Calculated properties

1. La3TiBi5 (P63/mcm): r2SCAN+rVV10 K_0 60 GPa
2. BaMnB2O5 (P21/c): DFT (r2SCAN) K_0 77 GPa
3. H1 Ni1 O2 (Cm): r2SCAN+U K_0 112 GPa
4. CaFe2O4-type SrY2O4: r2SCAN+rVV10 K_0 123 GPa
5. Bi1 Ca2 Cr1 O6 (Cmc21): r2SCAN+U K_0 73 GPa
6. Cl1 H1 Sr1 (P4/nmm): DFT (r2SCAN) K_0 43 GPa
7. Ag20 Au15 Cr1 (Pmm2): DFT (r2SCAN) K_0 122 GPa
8. Ca2 O8 Sr1 V2 (R-3): r2SCAN+U K_0 99 GPa
9. Bi12GeO20 (I23): r2SCAN+rVV10 K_0 68 GPa [measured: bulk modulus 63 GPa (powder, synchrotron X-ray diffraction under pressure)]
10. Ba4CaCuSi8B4O28 (Fmm2): DFT (r2SCAN) K_0 94 GPa
11. Bi1 La1 O6 Sr2 (P21/c): r2SCAN+rVV10 K_0 121 GPa
12. TiO2-II (Pbcn): DFT (r2SCAN) K_0 229 GPa [measured: bulk modulus 206 GPa (quasi-hydrostatic compression in a laser-heated diamond anvil cell)]
13. Ag2 Dy1 In1 (Fm-3m): DFT-PBEsol K_0 92 GPa
14. In1 Sn4 Te5 (R-3m): r2SCAN+rVV10 K_0 47 GPa
15. Ti3Re2OsSi3 (Amm2): DFT (r2SCAN) K_0 237 GPa
16. H1 Na1 S1 (P21/m): r2SCAN+rVV10 K_0 25 GPa
17. In1 Pd7 Sb16 Sm8 (I-4m2): DFT-PBEsol K_0 79 GPa
18. H1 S2 V1 (P21/m): DFT (r2SCAN) K_0 32 GPa
19. Ba1 O6 Te1 Zr1 (P312): DFT (r2SCAN) K_0 89 GPa
20. In2 Pd1 Sc1 (I4/mmm): DFT (r2SCAN) K_0 84 GPa
21. Al1 Na1 Se2 (I4/mcm): DFT (r2SCAN) K_0 32 GPa
22. Ga2BiAs (P-4m2): r2SCAN+rVV10 K_0 57 GPa
23. Ag1 Li18 O36 Ta17 (Amm2): DFT (r2SCAN) K_0 165 GPa
24. Cd16 Mg7 Se32 W1 Zn8 (P1): r2SCAN+rVV10 K_0 55 GPa
25. Ru4 Sc1 Sn3 (I4/mmm): DFT (r2SCAN) K_0 193 GPa
26. Al1 Pt1 Zn2 (P63/mmc): DFT (r2SCAN) K_0 137 GPa
27. Ca1 Te4 Y2 (C2/m): r2SCAN+rVV10 K_0 32 GPa
28. Pb5 Se1 Te4 (I4/mmm): r2SCAN+rVV10 K_0 46 GPa
29. Chevrel-phase Mo3S4: DFT (r2SCAN) K_0 70 GPa
30. Cr1 Pb27 Sn8 Te36 (Amm2): r2SCAN+rVV10 K_0 41 GPa
31. MgBeSi2P4 (I-4): r2SCAN+rVV10 K_0 90 GPa
32. HgSn3SbP (P21/m): DFT (r2SCAN) K_0 31 GPa